First-principles data

Formula & Symmetry & Case & Method & Remark & Largest spin moment on one atom [μB] & experiment \\
\hline
TiBr3 & - & substitutional Pb on the Ti site in a sheet, 1 in 8 & DFT (PBEsol) & - & 0.753 & - \\
TaWO4 & P-6m2, No. 187 & substitutional vanadium on the Ta site, 1 in 4 & rVV10 & doubtful & 1.053 & - \\
Rb2NaFeF6 & Fm-3m, No. 225 & - & DFT (PBE) & - & 4.152 & - \\
Ti2MnCo & P4/mmm & - & RPBE & - & 0.353 & - \\
β-Mn2V2O7 & - & (010) face, 12.8 Å film & DFT (r2SCAN) & - & 3.977 & - \\
EuSnN2 & P3m1, No. 156 & (11-20) face, 3.8 Å film & DFT (PBE) & - & 6.354 & - \\
MnTe & P63/mmc, No. 194 & - & hybrid DFT (HSE06) & - & 3.885 & MnTe (NiAs type, P63/mmc): ordered moment = 5 μB (for Mn) \\
VO2 & Pnma & (010) surface, 7.6 Å film & DFT (PBEsol) & - & 1.170 & - \\
naquite (FeSi) & - & (001) face, 6.6 Å film & DFT (r2SCAN) & - & 2.555 & - \\
HfC & P63mc & N substituting for C (4-fold site), 1 in 16 & DFT (r2SCAN) & - & 0.057 & - \\
CoV2O6 & C2/m, No. 12 & - & PBEsol+U & - & 2.630 & ordered moment = 4.77 μB (for Co, 4 K, neutron powder diffraction) \\
Cd3CoSe4 & Amm2, No. 38 & - & optB88-vdW & - & 2.452 & - \\
Rb2PdC2 & P-3m1 & P substituting for C, under -0.75% of biaxial strain in the (0001) plane, 1 in 12 & DFT (r2SCAN) & - & 0.139 & - \\
LiVF3 & R3c, No. 161 & - & DFT (r2SCAN) & - & 2.711 & - \\
V2Cl3Br3 & - & sheet & DFT (PBE) & - & 1.770 & - \\
NiCuO4 & Imma, No. 74 & - & DFT (PBEsol) & - & 0.259 & - \\
LiMnF3 & P6322, No. 182 & - & DFT (PBE) & not the ground state & 4.247 & - \\
Cr2BrCl5 & - & sheet & PBE+rVV10L+U & - & 2.996 & - \\
IrRu2Fe6Ni3 & Cmmm, No. 65 & - & DFT (PBE) & - & 2.302 & - \\
TiMnIr2Br12 & C2, No. 5 & - & hybrid DFT (HSE06) & - & 4.523 & - \\
ilmenite TiFeO3 & R-3, No. 148 & (0001) face, 9.2 Å film & HSEsol & - & 3.466 & - \\
ZnO & - & (10-10) film, about 14 Å thick, with Ni for the outermost Zn & DFT (r2SCAN) & - & 1.517 & - \\
NaCrSe2 & R-3m & - & PBE+U & - & 3.446 & ordered moment = 2.36 μB (for Cr, powder neutron diffraction) \\
TiNbO4 & I-4m2, No. 119 & - & HSE03 & - & 0.492 & - \\